DFT results

According to DFT (r2SCAN), Zr40Si10N19Cl [Cm] (no spin) has a volume per atom of 15.5 Å3/atom.

According to DFT (r2SCAN), GaPr2Se [Cmcm] has a volume per atom of 27.4 Å3/atom.

Experiment gives Zn3O(SO4)2 (P21/m) a volume of 12.29 Å³/atom (diffraction). At the DFT (r2SCAN) level, zinc oxysulfate (Zn3O(SO4)2) [P21/m] shows a volume per atom of 12.3 Å3/atom.

At the r2SCAN+rVV10 level, K3Se5 [P1] shows a volume per atom of 31.6 Å3/atom.

According to r2SCANh, Sc3AlO6 [R-3] has a volume per atom of 10.9 Å3/atom.

Experiment gives CrB2 (P6/mmm) a volume of 7.82 Å³/atom (diffraction). According to DFT (r2SCAN), AlB2-type chromium diboride has a volume per atom of 7.8 Å3/atom.

According to DFT (r2SCAN), Nd3Cu4Ge4 [Immm] has a volume per atom of 18.8 Å3/atom.

When TeO3 (R-3c) is measured, the volume is 11.35 Å³/atom (diffraction). According to hybrid DFT (HSE06), β-tellurium trioxide (spin-restricted) has a volume per atom of 11.5 Å3/atom.

Experiment gives BiSrS2F (P4/nmm) a volume of 22.98 Å³/atom (300 K, diffraction). According to HSE06+D3, BiSrS2F [P4/nmm] has a volume per atom of 21.9 Å3/atom.

As measured, ZnAg2SiO4 (Pc) has a volume of 12.98 Å³/atom (diffraction). At the r2SCANh level, ZnAg2SiO4 [Pc] shows a volume per atom of 12.9 Å3/atom.

According to r2SCAN+U+rVV10, Mg3ZnCr8F48 [P-1] has a volume per atom of 11.8 Å3/atom.

When PbZrO3 (Amm2) is measured, the volume is 14.36 Å³/atom (diffraction). According to DFT (r2SCAN), lead zirconate (PbZrO3) [Amm2] has a volume per atom of 14.7 Å3/atom.

Experiment gives BaAg2Sn2 (I4/mmm) a volume of 26.26 Å³/atom (diffraction). According to DFT (r2SCAN), BaAg2Sn2 [I4/mmm] has a volume per atom of 27.1 Å3/atom.

At the DFT (r2SCAN) level, TcNbZr [I4mm] shows a volume per atom of 17.9 Å3/atom.

According to DFT (r2SCAN), Mg2Pt3Sn2 [R3m] has a volume per atom of 18.5 Å3/atom.

At the r2SCAN+U+rVV10 level, MgCuP2O7 [P-1] shows a volume per atom of 10.8 Å3/atom.